Task: estimate the r²SCAN+SOC result for CaLiSn (No. 139).
Answer: theoretical VBM–CBM gap 0.00 eV

Task: estimate the PBEsol result for MnGe₄S₂Se₃ (No. 160) (remark: not the ground state).
Answer: softest optical mode frequency at q = 0 (negative if unstable) 40.95 cm⁻¹

Q: What does r2SCAN give for orthorhombic ZnAs (-2.4% [010] uniaxial strain)?
A: The theoretical VBM–CBM gap is 0.63 eV.
When unstrained ZnAs (Pbca) is measured, the band gap is 0.9 eV (diffuse reflectance).

Q: What does PET-OMat-S (machine-learned potential) give for Ga4Al2N4SbP (Cm) (+1.5% biaxial strain in the (100) plane)?
A: The strain energy is 5.623 meV per atom and the mean in-plane stress σ_∥ (positive = tensile) is 3.733 GPa.

Task: estimate the r2SCAN result for MgYAg₂ (No. 225) (remark: without LO-TO splitting).
Answer: highest Γ-point phonon frequency 206 cm⁻¹

Task: estimate the N12-SX result for RuPSe (No. 14) (9 GPa).
Answer: theoretical E_g^dir 1.673 eV

Task: estimate the HISS result for RhZnCu₄ (No. 216) (lattice parameters set to RhAuCu₄ values).
Answer: N(E) within ~0.2 eV of E_F 0.341 states/eV per atom

Task: estimate the r2SCAN result for Ag3H2F (Immm) (at 1.5 GPa).
Answer: N(E) within ~0.2 eV of E_F 0.070 states/eV per atom

Task: estimate the r2SCAN result for Ni₃Sn (No. 194).
Answer: mass density 9.767 g/cm³, mean NN distance 2.539 angstrom, lattice parameter a 5.246 angstrom, cell parameter along the c axis 4.206 angstrom and smallest separation between any tin atom and another atom 2.624 angstrom
In the lab, it shows a = 5.296 Å (Mg3Cd type, LT, annealed at 700 °C, in Ni-P-Sn multiphase sample, XRD).

Task: estimate the BEEF-vdW result for VW₂ (No. 139) (remark: without LO-TO splitting).
Answer: highest Γ-point phonon frequency 304 cm⁻¹

Task: estimate the LDA (VWN) result for ordered Hf₀.₅Ti₀.₅SeTe (No. 10) (+2% [010] uniaxial strain).
Answer: N(E) within ~0.2 eV of E_F 0.329 states/eV per atom

Task: estimate the HSE06 result for YB₂ (No. 139).
Answer: theoretical VBM–CBM gap 0.00 eV
Measurements on YB2 (phase not stated) find a band gap of 0 eV (metallic, no gap).

Q: What does rev-vdW-DF2 give for WSSe (No. 160) (biaxially strained by +0.5% in the (0001) plane) (remark: without LO-TO splitting)?
A: The highest Γ-point phonon frequency is 407 cm⁻¹.
As measured, WSSe (Janus 2H-type monolayer, P3m1) has a highest zone-centre phonon of 420 cm⁻¹ (monolayer, 298 K, Raman).

Q: What does r2SCAN give for AgCuCdSiSe₄ (No. 82)?
A: The mass density is 5.441 g/cm³, the mean NN distance is 2.404 angstrom, the lattice parameter a is 5.833 angstrom, the cell parameter along the c axis is 11.27 angstrom and the average nearest-neighbor distance at the 4-coordinate Si site is 2.301 angstrom.

Task: estimate the PET-MAD-S 1.6 (machine-learned potential) result for HfZrZnAg (No. 99) (remark: doubtful: it relaxed to a cell whose proportions differ from the given one's by over 8%).
Answer: c44 52.19 GPa, Poisson's ratio ν_H in the Hill approximation 0.333, longitudinal wave speed c_L in a polycrystal 4.006 km/s, S-wave velocity of the polycrystalline material 2.007 km/s and Debye temperature derived from elastic moduli 250.7 K

Task: estimate the r2SCAN result for ordered Ga₀.₈Al₀.₂P₀.₈As₀.₂ (No. 119).
Answer: theoretical E_g^dir 1.728 eV